Formula	Space group	System	Theory	Remark	Result	measured
La2 P4 Pt1 Rh3	C222	Ru_Rh defect (4-fold site), sublattice concentration 1/9	GGA-PBEsol	-	unit-cell edge length a 5.920 Å; b-axis lattice constant 5.890 Å; unit-cell parameter c 9.570 Å; mean dopant-site bond length (CN = 4) 2.453 Å; ΔV/V (per-atom volumes) -0.108 %	-
(110)-oriented Heusler TbPd2Sn surface	-	9.5 Å slab	GGA-PBEsol	-	net magnetic moment μ 1.49 μ_B/atom	-
Co1 Ga1 Y1	P31m	In_Ga defect, sublattice concentration 1/9	r²SCAN	doubtful: the cells may differ in a second way, such as a distortion that only some of them made, so their differences needn't come from the stated change	unit-cell edge length a 6.952 Å; unit-cell parameter c 3.789 Å; mean dopant-site bond length (CN = 12) 2.968 Å	-
O7 Ti6	C2/m	Se_O defect (site 3 of 4), sublattice concentration 1/14	MACE-MPA-0 (machine-learned potential)	-	substitution energy E_sub 4.22 eV	-
Mg1 Ni2 Sc3	P4/mmm	-	LDA	doubtful: it includes the strain energy of another functional's geometry	ΔHf -0.35 eV per atom	-
ScMoCr4	F-43m	-	r²SCAN	-	ΔHf 0.25 eV per atom	-
(100)-oriented triuranium octaoxide surface	Cmmm	3.5 Å slab	GGA-PBEsol	-	surface formation energy 0.74 J/m^2	-
Ge3 Si1	Pmma	Sb_Ge defect (site 1 of 3), sublattice concentration 1/24	optPBE-vdW	-	calculated maximum gap around the Fermi energy 0.205 eV; calculated electronic gap between occupied and empty levels 0.000 eV	-
LiPoSeS	F222	-	AM05	-	N(E) within ~0.4 eV of EF 0.221 states/eV per atom	-
(100)-oriented Cu1 O2 Rb1 surface	C2/c	6.4 Å slab	r²SCAN	-	ionization potential (IP) 2.83 eV	-
(11-20)-oriented Pd2 Pt3 Zn4 surface	P-3m1	8.5 Å slab	r2SCAN+D3(BJ)-ATM	-	surface formation energy 1.68 J/m^2	-
(100)-oriented Ca1 Ge2 Rh2 surface	P4/nmm	8.4 Å slab	r²SCAN	-	mean nearest-neighbour distance 2.563 Å; film thickness measured between the outermost atomic centers 6.640 Å; smallest interatomic separation 2.397 Å	-
InGaSSe	P3m1	sheet, 1 layer	HSE06+D3	doubtful	electron affinity χ 4.18 eV	-
low-temperature orthorhombic lanthanum cuprate	-	In_Cu defect, sublattice concentration 1/4	GGA-PBEsol	-	substitution energy E_sub -0.62 eV	-
(10-11)-oriented hexagonal close-packed nickel surface	-	3.7 Å slab	vdW-DF2	-	work function 4.68 eV	Ni (phase not stated): work function 5.15 eV (clean surface in vacuum)
(100)-oriented Bi2 Co1 La4 surface	I4/mmm	7.4 Å slab	HISS	-	work function 3.04 eV	-
Ag3 Pd5	Cmmm	-	r²SCAN	-	N(E) within ~0.4 eV of EF 0.785 states/eV per atom; Voigt–Reuss–Hill shear modulus 43.73 GPa; Young's modulus E in the Hill approximation 119.5 GPa; ν_VRH 0.367; longitudinal wave speed cL in a polycrystal 4.290 km/s; transverse sound velocity vt of the polycrystalline aggregate 1.967 km/s	-
F2 H2 O1 V2	C2/c	-	vdW-DF2	doubtful: it includes the strain energy of another functional's geometry	mixing enthalpy with respect to C2/c V2OF4 and C2/c V2OH4 -9.451 meV/atom	-
(11-20)-oriented chromium dinitride surface	P-6m2	5.4 Å slab	r²SCAN	doubtful	net magnetic moment μ 0.33 μ_B/atom	-
(010)-oriented dicopper tin trisulfide surface	Imm2	17.1 Å slab	GGA-PBEsol	-	surface formation energy 0.37 J/m^2	-
Ag2 Au3 Sn1	C2	-	TPSS	-	N(E) within ~0.4 eV of EF 0.293 states/eV per atom; mixing enthalpy with respect to C2/m Ag5Sn and C2/m Au5Sn -34.59 meV/atom	-
silica	P6322	Se_Si defect, sublattice concentration 1/12	r²SCAN	-	unit-cell edge length a 4.982 Å; unit-cell parameter c 8.807 Å; mean dopant-site bond length (CN = 4) 1.899 Å; ΔV/V (per-atom volumes) 0.146 %	-
Mn1 Nb1 O4	I-4m2	-	PET-OMat-S (machine-learned potential)	doubtful: it relaxed to a cell whose proportions differ from the given one's by over 8%	C44 28.31 GPa; ν_VRH 0.363; longitudinal wave speed cL in a polycrystal 6.899 km/s; transverse sound velocity vt of the polycrystalline aggregate 3.203 km/s; θD from elastic constants 457.0 K	-
hexagonal ZnIn2S4	P-3m1	-	r2SCAN+D3(BJ)	-	calculated maximum gap around the Fermi energy 0.533 eV; calculated electronic gap between occupied and empty levels 0.533 eV	ZnIn2S4 (phase not stated): band gap 2.6 eV (single crystal, photoelectric measurements)
Co2 Mo1 Ru7	Cm	neutral V_Ru defect (site 7 of 7), 30 atoms/cell	LDA	-	N(E) within ~0.4 eV of EF 1.091 states/eV per atom	-
Mo3 Ta5	P4/mmm	-	EAM (force field)	without LO-TO splitting	highest Γ-point phonon frequency 206 cm-1	-
Au4 Mn3	I4/mmm	-	GGA-PBEsol	not the ground state	net magnetic moment μ 1.61 μ_B/atom	-
ZrNiSi	I4/mmm	(001) surface, 12.9 Å film	GGA-PBEsol	-	surface formation energy 1.96 J/m^2	-
Hf1 Se6 Ti2	P-31m	-	HSE06+D3(BJ)	doubtful	calculated bandgap energy 0.33 eV	-
enargite (Cu3AsS4)	-	Au_As defect, sublattice concentration 1/4	HSE	-	calculated maximum gap around the Fermi energy 0.208 eV; calculated electronic gap between occupied and empty levels 0.000 eV	undoped Cu3AsS4 (Pmn21): band gap 1.24 eV
Ge8 Hf1 Ir6 Zr1	Cm	-	r²SCAN	-	N(E) within ~0.4 eV of EF 0.427 states/eV per atom; mixing enthalpy with respect to Pm ZrIr3Ge4 and Pm HfIr3Ge4 0.173 meV/atom	-
Cu2 Ni3 Y1	P6/mmm	Co_Ni defect, sublattice concentration 1/18	LDA	doubtful: it includes the strain energy of another functional's geometry	substitution energy E_sub 0.51 eV	-